{"compound": "TaCrC2", "space_group": "P4/mmm", "method": "PBE", "elastic constant C12 [GPa]": 178.2, "elastic constant C13 [GPa]": 97.50, "elastic constant C33 [GPa]": 599.8, "elastic constant C44 [GPa]": 145.5, "largest spin moment on one atom [μB]": 1.985}
{"compound": "fcc Co", "expt.": "C12 = 160 GPa (298 K), C44 = 92 GPa (298 K), Poisson's ratio = 0.337 (β (fcc), 298 K); Co (P63/mmc): longitudinal speed of sound = 5.73 km/s (298 K), transverse speed of sound = 3.1 km/s (293 K); Co (cubic close-packed (fcc), nanocrystalline, Fm-3m): ordered moment = 1.8 μB (film, 21.6 nm, for Co, 300 K, SQUID magnetometry)", "method": "PBE", "elastic constant C12 [GPa]": 172.9, "elastic constant C44 [GPa]": 147.2, "largest spin moment on one atom [μB]": 1.686, "Poisson's ratio (Hill average)": 0.290, "longitudinal speed of sound in a polycrystal [km/s]": 6.300, "transverse speed of sound in a polycrystal [km/s]": 3.424}
{"compound": "Rh", "space_group": "Fm-3m", "expt.": "C12 = 193.5 GPa (single crystal, 300 K), Poisson's ratio = 0.26 (fcc, 293 K), longitudinal speed of sound = 6190 m/s", "method": "PBE", "remark": "doubtful", "elastic constant C12 [GPa]": 179.3, "Poisson's ratio (Hill average)": 0.249, "longitudinal speed of sound in a polycrystal [km/s]": 6.178}
{"compound": "bcc Fe", "space_group": "Im-3m", "expt.": "C12 = 146 GPa (single crystal, derived from measured Young's and shear moduli), C44 = 118 GPa (bcc, single crystal, 298 K), ordered moment = 2.18 μB (for Fe, net of 3d and 4s parts, neutron diffraction)", "method": "PBEsol", "elastic constant C12 [GPa]": 178.5, "elastic constant C44 [GPa]": 131.3, "largest spin moment on one atom [μB]": 2.140}
{"compound": "Fe3Sn", "space_group": "Fm-3m", "expt.": "Fe3Sn (D0_19, P63/mmc): ordered moment = 2.27 μB (for Fe, 77 K)", "method": "PBEsol", "elastic constant C12 [GPa]": 163.7, "elastic constant C44 [GPa]": 111.5, "largest spin moment on one atom [μB]": 2.555, "Drude plasma energy (mean over directions) [eV]": 5.164, "resistivity times mean free path, ρλ (mean over directions) [10⁻¹⁶ Ω m²]": 8.274, "Poisson's ratio (Hill average)": 0.368}
{"compound": "CoTi", "space_group": "Pm-3m", "expt.": "C12 = 129 GPa (rectangular parallelepiped resonance), C44 = 68 GPa (rectangular parallelepiped resonance)", "method": "r2SCAN", "remark": "not the ground state", "elastic constant C12 [GPa]": 104.0, "elastic constant C44 [GPa]": 89.60, "largest spin moment on one atom [μB]": 1.371, "Poisson's ratio (Hill average)": 0.269, "longitudinal speed of sound in a polycrystal [km/s]": 6.460, "transverse speed of sound in a polycrystal [km/s]": 3.631}
{"compound": "NbCrC2", "space_group": "P4/mmm", "method": "revPBE", "elastic constant C12 [GPa]": 160.4, "elastic constant C13 [GPa]": 97.99, "elastic constant C33 [GPa]": 535.4, "elastic constant C44 [GPa]": 137.6, "largest spin moment on one atom [μB]": 1.970}
{"compound": "NiPt2Fe", "space_group": "P4/mmm", "method": "LDA", "remark": "not the ground state", "elastic constant C12 [GPa]": 215.9, "elastic constant C13 [GPa]": 210.8, "elastic constant C33 [GPa]": 341.3, "elastic constant C44 [GPa]": 135.0, "largest spin moment on one atom [μB]": 2.918, "Poisson's ratio (Hill average)": 0.317}
{"compound": "Heusler MnCo2Si", "expt.": "ordered moment = 3.6 μB (L21, for Mn)", "method": "PBEsol", "elastic constant C12 [GPa]": 192.8, "elastic constant C44 [GPa]": 159.8, "largest spin moment on one atom [μB]": 2.932, "Poisson's ratio (Hill average)": 0.289, "longitudinal speed of sound in a polycrystal [km/s]": 7.227, "transverse speed of sound in a polycrystal [km/s]": 3.934}
{"compound": "CoHfSi", "space_group": "F-43m", "system": "keeping the VCoSi lattice", "method": "PBEsol", "elastic constant C12 [GPa]": 253.7, "elastic constant C44 [GPa]": 43.14, "largest spin moment on one atom [μB]": 0.200, "Poisson's ratio (Hill average)": 0.406, "longitudinal speed of sound in a polycrystal [km/s]": 6.125, "transverse speed of sound in a polycrystal [km/s]": 2.435}
{"compound": "L12 FeNi3", "space_group": "Pm-3m", "expt.": "C12 = 148 GPa (298 K), C44 = 124 GPa (298 K), ordered moment = 2.97 μB (Cu3Au type (L1_2), for Fe, 298 K, neutron diffraction and magnetization)", "method": "PBE", "elastic constant C12 [GPa]": 156.3, "elastic constant C44 [GPa]": 135.2, "largest spin moment on one atom [μB]": 2.909, "Poisson's ratio (Hill average)": 0.286, "longitudinal speed of sound in a polycrystal [km/s]": 6.165, "transverse speed of sound in a polycrystal [km/s]": 3.376}
{"compound": "fcc Ni", "expt.": "C12 = 153 GPa (fcc), C44 = 125 GPa (cubic, single crystal, 298 K), ordered moment = 0.62 μB (for Ni, neutron scattering), Poisson's ratio = 0.312 (293 K, unmagnetised, soft), longitudinal speed of sound = 5.81 km/s (fcc, 293 K), transverse speed of sound = 3.15 km/s", "method": "r2SCAN", "elastic constant C12 [GPa]": 170.5, "elastic constant C44 [GPa]": 144.7, "largest spin moment on one atom [μB]": 0.752, "Poisson's ratio (Hill average)": 0.288, "longitudinal speed of sound in a polycrystal [km/s]": 6.197, "transverse speed of sound in a polycrystal [km/s]": 3.379}
{"compound": "half-Heusler NiVAs", "space_group": "F-43m", "method": "PBEsol", "elastic constant C12 [GPa]": 135.1, "elastic constant C44 [GPa]": 48.49, "largest spin moment on one atom [μB]": 1.620, "transverse speed of sound in a polycrystal [km/s]": 2.412, "elastic Debye temperature [K]": 334.8}
{"compound": "L12 FePt3", "expt.": "ordered moment = 3.3 μB (for Fe, neutron diffraction)", "method": "r2SCAN", "remark": "not the ground state", "elastic constant C12 [GPa]": 207.8, "elastic constant C44 [GPa]": 116.7, "largest spin moment on one atom [μB]": 3.522, "Poisson's ratio (Hill average)": 0.340, "longitudinal speed of sound in a polycrystal [km/s]": 4.498, "transverse speed of sound in a polycrystal [km/s]": 2.216}
{"compound": "FeSrO2", "space_group": "P4/mmm", "expt.": "ordered moment = 3.6 μB (for Fe, 10 K, neutron powder diffraction)", "method": "PBEsol", "elastic constant C12 [GPa]": 64.10, "elastic constant C13 [GPa]": 65.05, "elastic constant C33 [GPa]": 155.6, "elastic constant C44 [GPa]": 69.06, "largest spin moment on one atom [μB]": 2.780, "Poisson's ratio (Hill average)": 0.221}
{"compound": "CoMn", "space_group": "Pm-3m", "method": "r2SCAN", "elastic constant C12 [GPa]": 144.6, "elastic constant C44 [GPa]": 136.2, "largest spin moment on one atom [μB]": 3.084, "Poisson's ratio (Hill average)": 0.264, "longitudinal speed of sound in a polycrystal [km/s]": 6.543, "transverse speed of sound in a polycrystal [km/s]": 3.707}
{"compound": "Ni3Sc", "space_group": "Pm-3m", "system": "keeping the ScPt3 lattice", "method": "PBEsol", "elastic constant C12 [GPa]": 26.27, "elastic constant C44 [GPa]": 43.18, "largest spin moment on one atom [μB]": 0.221, "Poisson's ratio (Hill average)": 0.182, "longitudinal speed of sound in a polycrystal [km/s]": 3.995, "transverse speed of sound in a polycrystal [km/s]": 2.491}
{"compound": "CoMnS", "space_group": "F-43m", "method": "LDA", "elastic constant C12 [GPa]": 162.5, "elastic constant C44 [GPa]": 20.25, "largest spin moment on one atom [μB]": 3.540, "Poisson's ratio (Hill average)": 0.442, "longitudinal speed of sound in a polycrystal [km/s]": 5.621, "transverse speed of sound in a polycrystal [km/s]": 1.809}
{"compound": "PbCo", "space_group": "Pm-3m", "system": "keeping the CoSn lattice", "method": "PBEsol", "elastic constant C12 [GPa]": 172.8, "elastic constant C44 [GPa]": 27.15, "largest spin moment on one atom [μB]": 0.602, "Poisson's ratio (Hill average)": 0.435, "longitudinal speed of sound in a polycrystal [km/s]": 3.884, "transverse speed of sound in a polycrystal [km/s]": 1.320}
{"compound": "CdI2-type FeBr2", "space_group": "P-3m1", "expt.": "ordered moment = 4.2 μB (for Fe, 4.2 K)", "method": "rev-vdW-DF2", "elastic constant C12 [GPa]": 18.32, "elastic constant C13 [GPa]": 9.89, "elastic constant C33 [GPa]": 28.18, "elastic constant C44 [GPa]": 6.29, "largest spin moment on one atom [μB]": 3.452, "Poisson's ratio (Hill average)": 0.273}
{"compound": "D03 GaFe3", "expt.": "ordered moment = 1.7 μB (for Fe)", "method": "PBEsol", "elastic constant C12 [GPa]": 188.5, "elastic constant C44 [GPa]": 150.7, "largest spin moment on one atom [μB]": 2.363, "Poisson's ratio (Hill average)": 0.343}
{"compound": "CoRh", "space_group": "P-6m2", "method": "PBEsol", "elastic constant C12 [GPa]": 166.2, "elastic constant C13 [GPa]": 135.2, "elastic constant C33 [GPa]": 444.2, "elastic constant C44 [GPa]": 105.0, "largest spin moment on one atom [μB]": 1.913}
{"compound": "L12 PdNi3", "space_group": "Pm-3m", "method": "PBE", "elastic constant C12 [GPa]": 149.2, "elastic constant C44 [GPa]": 109.9, "largest spin moment on one atom [μB]": 0.725, "Poisson's ratio (Hill average)": 0.306, "longitudinal speed of sound in a polycrystal [km/s]": 5.513, "transverse speed of sound in a polycrystal [km/s]": 2.914}
{"compound": "TiO2", "space_group": "P4_2/mnm", "system": "keeping the SnO2 lattice", "expt.": "unstrained TiO2 (rutile, P42/mnm): C12 = 176 GPa (single crystal, 293 K), Poisson's ratio = 0.28, longitudinal speed of sound = 9.21 km/s (isotropic polycrystalline average)", "method": "PBEsol", "remark": "doubtful", "elastic constant C12 [GPa]": 33.72, "Poisson's ratio (Hill average)": 0.181, "longitudinal speed of sound in a polycrystal [km/s]": 7.450}
{"compound": "NiSnPF", "space_group": "P4/mmm", "method": "PBEsol", "elastic constant C12 [GPa]": 66.85, "elastic constant C13 [GPa]": 43.57, "elastic constant C33 [GPa]": 323.6, "elastic constant C44 [GPa]": 10.50, "largest spin moment on one atom [μB]": 0.773, "Poisson's ratio (Hill average)": 0.350}
{"compound": "Al2NiCo", "space_group": "Fm-3m", "method": "optB88-vdW", "elastic constant C12 [GPa]": 151.2, "elastic constant C44 [GPa]": 120.4, "largest spin moment on one atom [μB]": 0.448, "Poisson's ratio (Hill average)": 0.339, "longitudinal speed of sound in a polycrystal [km/s]": 6.351, "transverse speed of sound in a polycrystal [km/s]": 3.137}
{"compound": "fcc CrH2", "method": "PBE", "remark": "not the ground state", "elastic constant C12 [GPa]": 103.2, "elastic constant C44 [GPa]": 101.0, "largest spin moment on one atom [μB]": 0.881, "Poisson's ratio (Hill average)": 0.253, "longitudinal speed of sound in a polycrystal [km/s]": 7.685, "transverse speed of sound in a polycrystal [km/s]": 4.421}
{"compound": "Co3Pt", "space_group": "Pm-3m", "method": "PBEsol", "elastic constant C12 [GPa]": 193.5, "elastic constant C44 [GPa]": 164.4, "largest spin moment on one atom [μB]": 1.729, "Poisson's ratio (Hill average)": 0.294, "longitudinal speed of sound in a polycrystal [km/s]": 5.414, "transverse speed of sound in a polycrystal [km/s]": 2.923}
{"compound": "AuCo3", "space_group": "Pm-3m", "method": "PBEsol", "remark": "doubtful", "elastic constant C12 [GPa]": 164.7}
{"compound": "MnPt", "space_group": "P4/mmm", "expt.": "ordered moment = 4.3 μB (powder, for Mn, 295 K, neutron diffraction)", "method": "r2SCAN", "remark": "not the ground state", "elastic constant C12 [GPa]": 101.5, "elastic constant C13 [GPa]": 156.4, "elastic constant C33 [GPa]": 239.4, "elastic constant C44 [GPa]": 108.7, "largest spin moment on one atom [μB]": 4.091, "Poisson's ratio (Hill average)": 0.307}
{"compound": "PtVSi", "space_group": "F-43m", "method": "PBEsol", "elastic constant C12 [GPa]": 138.0, "elastic constant C44 [GPa]": 35.61, "largest spin moment on one atom [μB]": 1.375, "Poisson's ratio (Hill average)": 0.385, "longitudinal speed of sound in a polycrystal [km/s]": 4.922, "transverse speed of sound in a polycrystal [km/s]": 2.131}
{"compound": "NiPtMn2", "space_group": "P4/mmm", "method": "PBEsol", "remark": "not the ground state", "elastic constant C12 [GPa]": 79.42, "elastic constant C13 [GPa]": 158.3, "elastic constant C33 [GPa]": 254.9, "elastic constant C44 [GPa]": 117.6, "largest spin moment on one atom [μB]": 3.453, "Poisson's ratio (Hill average)": 0.296}